Simulation summary

[r2SCAN meta-GGA] NiSbTe (space group #198): shear modulus = 51 GPa, Young's modulus = 128 GPa
[r2SCAN meta-GGA] NbO6RuSr2(121) surface (space group #87): surface energy = 1.41 J/m²
[r2SCAN meta-GGA] gamma-eucryptite (AlLiO4Si): volume = 11.5 Å³ per atom [measured: volume 11.67 Å³/atom (diffraction)]
[r2SCAN+rVV10] LaPdSb2(112) surface (space group #129): surface energy = 1.00 J/m²
[PBE0] HfO40Pb24Ti7 (space group #1): band gap by PBE0 = 4.24 eV
[r2SCAN meta-GGA] MnTa8 (space group #139): net moment = 0.20 μB per atom
[RPA, on RPBE's structures] Hf4N6Tb(001) surface (space group #63): adsorption energy of CO in the RPA = -1.26 eV
[r2SCAN+rVV10] CaHg3 (space group #194): shear modulus = 13 GPa, Young's modulus = 37 GPa
[r2SCAN meta-GGA] SbPS4 (antimony thiophosphate) (space group #2): electronic permittivity by r2SCAN = 5.71
[r2SCAN meta-GGA] Al4CoGd2Ge2 (space group #139): volume = 18.5 Å³ per atom
[r2SCAN meta-GGA] V3GeN (space group Cmcm), no spin: energy of formation = -0.80 eV per atom
[HSE06 hybrid DFT] HgMgSe4Sn (space group #82): computed least direct gap = 1.70 eV, computed band gap with spin-orbit coupling = 1.57 eV
[r2SCAN meta-GGA] Mn2Pt6B (space group Fm-3m): bulk modulus = 217 GPa
[r2SCANh] BiN48Sc15W16 (space group #146): volume = 11.6 Å³ per atom
[r2SCAN+rVV10] Ag2S3Te(11-1) surface (space group #9): surface energy = 0.44 J/m²
[HSE06 hybrid DFT] InNb3O9 (space group #4): computed least direct gap = 4.38 eV